Simulation summary

| crystal | symmetry | case | functional | result | observed |
|---|---|---|---|---|---|
| LuIn3 | Pm-3m | on the lattice of LaIn3 | DFT (PBE) | VRH shear modulus G 11.81 GPa; Hill Young's modulus EH 31.09 GPa; C11 44.18 GPa; C12 20.33 GPa; C44 11.73 GPa; Poisson's ratio νH in the Hill approximation 0.317 | - |
| C₅Pb₂Si₃ | R3m, No. 160 | - | PET-OMAD-S (machine-learned potential) | VRH shear modulus G 86.57 GPa; Hill Young's modulus EH 219.2 GPa; C11 289.2 GPa; C12 90.70 GPa; C13 74.96 GPa; C33 347.4 GPa | - |
| AlGa₂P₃ | P3m1, No. 156 | - | PET-OMat-S (machine-learned potential) | VRH shear modulus G 48.86 GPa; Hill Young's modulus EH 121.1 GPa; C11 150.7 GPa; C12 45.55 GPa; C13 35.72 GPa; C33 160.8 GPa | - |
| CaO₂STi | P4/mmm, No. 123 | - | MACE-MPA-0 (machine-learned potential) | VRH shear modulus G 71.93 GPa; Hill Young's modulus EH 181.0 GPa; C11 297.3 GPa; C12 115.2 GPa; C13 44.70 GPa; C33 179.4 GPa | - |
| Si₄Ta₂TiV | P2/m, No. 10 | - | PET-OMat-S (machine-learned potential) | VRH shear modulus G 45.76 GPa; Hill Young's modulus EH 123.8 GPa | - |
| GeInLa | P6̄m2, No. 187 | - | PET-OMat-S (machine-learned potential) | VRH shear modulus G 22.59 GPa; Hill Young's modulus EH 59.88 GPa; C11 85.85 GPa; C12 60.96 GPa; C13 37.55 GPa; C33 77.81 GPa | - |
| CdPb₃Sn₂Te₆ | Cmmm, No. 65 | - | SevenNet-0 (machine-learned potential) | VRH shear modulus G 18.11 GPa; Hill Young's modulus EH 46.70 GPa; Poisson's ratio νH in the Hill approximation 0.289; longitudinal acoustic velocity (polycrystalline average) 2.921 km s⁻¹; transverse acoustic velocity vT in polycrystalline form 1.591 km s⁻¹; Debye temperature from elastic constants 163.7 K | - |
| Ag₂CuSn | I4̄m2, No. 119 | - | MACE-MPA-0 (machine-learned potential) | VRH shear modulus G 13.51 GPa; Hill Young's modulus EH 38.17 GPa; C11 84.60 GPa; C12 66.81 GPa; C13 67.56 GPa; C33 86.55 GPa | - |
| CrHfZr₂ | Pmmm, No. 47 | - | MACE-MPA-0 (machine-learned potential) | VRH shear modulus G 26.16 GPa; Hill Young's modulus EH 71.05 GPa; Poisson's ratio νH in the Hill approximation 0.358; longitudinal acoustic velocity (polycrystalline average) 3.777 km s⁻¹; transverse acoustic velocity vT in polycrystalline form 1.776 km s⁻¹; Debye temperature from elastic constants 216.8 K | - |
| Ti3CN2 | C2/m | - | GFN1-xTB (tight binding) | VRH shear modulus G 116.7 GPa; Hill Young's modulus EH 302.3 GPa; Poisson's ratio νH in the Hill approximation 0.295; longitudinal acoustic velocity (polycrystalline average) 8.633 km s⁻¹; transverse acoustic velocity vT in polycrystalline form 4.652 km s⁻¹; Debye temperature from elastic constants 732.0 K | - |
| CoNi₆Pd | P4/mmm, No. 123 | - | PET-OMat-S (machine-learned potential) | VRH shear modulus G 86.98 GPa; Hill Young's modulus EH 227.1 GPa; C11 264.8 GPa; C12 159.2 GPa; C13 158.9 GPa; C33 268.0 GPa | - |
| C₆GeSi₆Sn | R3m, No. 160 | - | MACE-MPA-0 (machine-learned potential) | VRH shear modulus G 81.83 GPa; Hill Young's modulus EH 209.3 GPa; C11 281.5 GPa; C12 89.99 GPa; C13 101.5 GPa; C33 271.3 GPa | - |
| FeMnPt₆ | Fm3̄m, No. 225 | - | PET-OMat-S (machine-learned potential) | VRH shear modulus G 76.26 GPa; Hill Young's modulus EH 203.5 GPa; C11 271.4 GPa; C12 170.6 GPa; C44 100.7 GPa; Poisson's ratio νH in the Hill approximation 0.334 | - |
| fcc rhodium | - | - | GFN1-xTB (tight binding) | VRH shear modulus G 85.86 GPa; Hill Young's modulus EH 224.4 GPa; C11 298.1 GPa; C12 141.3 GPa; C44 91.19 GPa; Poisson's ratio νH in the Hill approximation 0.307 | shear modulus = 149 GPa, Young's modulus = 373 GPa (mechanical resonance at room temperature), C11 = 413 GPa (fcc, 300 K), C12 = 193.5 GPa (single crystal, 300 K), C44 = 184 GPa (fcc, 300 K), Poisson's ratio = 0.27 |
| InN₃Sc₂ | Immm, No. 71 | - | DFT (PBE) | VRH shear modulus G 117.6 GPa; Hill Young's modulus EH 291.0 GPa | - |
| CeGd₃O₄ | Amm2, No. 38 | - | SevenNet-0 (machine-learned potential) | VRH shear modulus G 19.96 GPa; Hill Young's modulus EH 56.09 GPa | - |
| Ag₂CuIn | P4/mmm, No. 123 | - | MACE-MPA-0 (machine-learned potential) | VRH shear modulus G 21.79 GPa; Hill Young's modulus EH 59.95 GPa; C11 97.61 GPa; C12 78.65 GPa; C13 67.39 GPa; C33 99.56 GPa | - |
| ZnGeN2 | R3m | - | DFT (PBE) | VRH shear modulus G 73.46 GPa; Hill Young's modulus EH 187.8 GPa; C11 253.9 GPa; C12 103.5 GPa; C13 67.55 GPa; C33 285.6 GPa | - |
| BiSbTe₃ | Cm, No. 8 | Cm order with 41% unlike pairs | PET-OMat-S+D3(BJ) (machine-learned potential) | VRH shear modulus G 16.66 GPa; Hill Young's modulus EH 43.32 GPa; Poisson's ratio νH in the Hill approximation 0.300 | - |
| CGeSiZr | P3m1, No. 156 | - | PET-OMAD-S (machine-learned potential) | VRH shear modulus G 39.34 GPa; Hill Young's modulus EH 104.1 GPa; C11 179.7 GPa; C12 113.2 GPa; C13 37.14 GPa; C33 163.9 GPa | - |
| hafnium oxide | Pca2₁, No. 29 | - | DFT (PBEsol) | VRH shear modulus G 118.9 GPa; Hill Young's modulus EH 304.4 GPa | HfO2 (P21/c): shear modulus = 109.2 GPa (powder, sonic resonance at room temperature); HfO2 (phase not stated): Young's modulus = 220 GPa |
| GeSi | R3̄m, No. 166 | - | DFT (PBEsol) | VRH shear modulus G 56.02 GPa; Hill Young's modulus EH 136.6 GPa; C11 163.5 GPa; C12 44.76 GPa; C13 35.45 GPa | - |
| IrScSi₃ | I4mm, No. 107 | - | MACE-MPA-0 (machine-learned potential) | VRH shear modulus G 39.24 GPa; Hill Young's modulus EH 107.4 GPa; C11 161.0 GPa; C12 101.2 GPa; C13 117.6 GPa; C33 278.9 GPa | - |
| C₅NbTa₂W₂ | R3̄m, No. 166 | - | PET-MAD-S 1.6 (machine-learned potential) | VRH shear modulus G 142.8 GPa; Hill Young's modulus EH 365.9 GPa; C11 460.8 GPa; C12 168.0 GPa; C13 210.4 GPa; C33 416.2 GPa | - |
| CoPt₂Si₆ | Immm, No. 71 | - | MACE-MPA-0 (machine-learned potential) | VRH shear modulus G 29.72 GPa; Hill Young's modulus EH 83.62 GPa | - |
| Ni₂Si₄TiW | P2/m, No. 10 | - | PET-OMat-S (machine-learned potential) | VRH shear modulus G 74.02 GPa; Hill Young's modulus EH 192.3 GPa | - |
| Ga2AlN3 | P-3m1 | - | PET-OMat-S (machine-learned potential) | VRH shear modulus G 147.0 GPa; Hill Young's modulus EH 358.6 GPa; C11 460.7 GPa; C12 112.3 GPa; C13 66.77 GPa; C33 507.1 GPa | - |
| AlBi₂O₆Sc | C2/m, No. 12 | - | MACE-MPA-0 (machine-learned potential) | VRH shear modulus G 71.78 GPa; Hill Young's modulus EH 177.0 GPa; Poisson's ratio νH in the Hill approximation 0.233; longitudinal acoustic velocity (polycrystalline average) 5.259 km s⁻¹; transverse acoustic velocity vT in polycrystalline form 3.102 km s⁻¹; Debye temperature from elastic constants 434.7 K | - |
| Hg₂STe₆Zn₅ | R3m, No. 160 | - | Stillinger-Weber (force field) | VRH shear modulus G 18.04 GPa; Hill Young's modulus EH 48.48 GPa; C11 73.12 GPa; C12 39.12 GPa; C13 38.88 GPa; C33 87.38 GPa | - |
| HfN₂Zr | P4/mmm, No. 123 | - | PET-MAD-S 1.6 (machine-learned potential) | VRH shear modulus G 129.3 GPa; Hill Young's modulus EH 323.9 GPa; C11 379.8 GPa; C12 199.1 GPa; C13 75.80 GPa; C33 504.4 GPa | - |
| HfN₅Nb₂Zr₂ | R3m, No. 160 | - | PET-OMAD-S (machine-learned potential) | VRH shear modulus G 139.6 GPa; Hill Young's modulus EH 354.8 GPa; C11 427.8 GPa; C12 142.8 GPa; C13 200.2 GPa; C33 381.5 GPa | - |
| HfNbO₆Pb₂ | P4/mmm, No. 123 | - | MACE-MPA-0 (machine-learned potential) | VRH shear modulus G 55.66 GPa; Hill Young's modulus EH 150.1 GPa; C11 238.2 GPa; C12 153.7 GPa; C13 103.9 GPa; C33 285.6 GPa | - |